DFT results

- ordered Hf0.5Zr0.5O2 [Pc, No. 7], (001) biaxial strain, ε_∥ = -1.5%, ε_⊥ = 0: DFT-PBE strain energy E_s 8.133 meV atom⁻¹, half-trace of the in-plane stress tensor (compression negative) -7.881 GPa
- LiInHf2O6 [Pmm2]: DFT-PBEsol lattice constant a 3.545 Å, unit cell dimension b 7.933 Å, unit-cell edge length c 4.967 Å, density ρ 6.831 g/cc, average distance from each atom to its closest neighbor 2.002 Å, smallest first-neighbour distance of oxygen 1.941 Å
- ordered K0.5Li0.5Te [P63/mmc, No. 194]: DFT-PBE density ρ 3.492 g/cc, average distance from each atom to its closest neighbor 3.051 Å, lattice constant a 4.958 Å, unit-cell edge length c 13.46 Å, average nearest-neighbor distance at the 6-coordinate K site 3.479 Å
- cadmium telluride CdTe, biaxially strained by -1% in the (001) plane: SevenNet-0 (machine-learned potential) mean atomic volume 36 Å³/atom; vs experimental value: unstrained CdTe (F-43m): volume 34.01 Å³/atom (diffraction)